compound, symmetry, case, theory, average volume per atom [Å³/atom], observed
In3NPAs, P3m1, -, DFT-PBEsol, 22.7, -
KCuO, I4/mmm, ε_biax = -3% in the (001) plane, DFT-PBEsol, 18.4, unstrained KCuO (I4/mmm): volume = 19.82 Å³/atom (diffraction)
TaSi₃Ge₄, Pm, -, DFT-HSE06, 22.7, -
Mg6RhAg, I4/mmm, -, BLYP, 20.2, -
wolframite indium niobate, -, at 2 gigapascals, CHGNet 0.3.0 (machine-learned potential), 12.5, InNbO4 (P2/c) at ambient pressure: volume = 11.96 Å³/atom (diffraction)
SrSbBiO6, P312, +3% uniaxial strain along [11-20], OFR2, 15.4, -
BaMgZnGa₂, I4̄m2, +2% uniaxial strain parallel to [110], DFT-PBEsol, 23.2, -
ordered Rb₀.₅Li₀.₅NaSe₀.₅S₀.₅, Imm2, -, MACE-MPA-0 (machine-learned potential), 27.3, -
FeSi (iron monosilicide), P6/mmm, -, DFT (LDA), 12.4, -
W₂NiB₂, Immm, -, DFT-PBEsol, 10.2, -
In₇PAs₆, R3m, at 4 gigapascals, GFN1-xTB (tight binding), 26.2, -
InAu₂ZnGa, P3m1, -, DFT-PBEsol, 19.6, -